Computed values

Crystal	Symmetry	System	experimental value	Method	Remark	Cell volume per atom [Å^3/atom]
Cu2AlBC2	P-6m2	-	-	DFT (PBEsol)	-	10
SnSi2	C2/m	-	-	MACE-MPA-0 (machine-learned potential)	-	25
MgCo2O3	Imm2	-	-	DFT (PBEsol)	not the ground state	11
SrNbSbS6	P312	-	-	DFT (PBEsol)	-	25
Ge	R-3	at 8 GPa	Ge (Fd-3m) at ambient pressure: volume = 22.64 Å³/atom (298 K, diffraction)	DFT (PBE)	-	19
CuScF4	Cmmm	at 1 GPa	-	DFT (PBEsol)	-	13
MgSiN2	P-6m2	-	-	DFT-LDA	-	13
HfAu2	I4/mmm	-	-	DFT (PBEsol)	-	18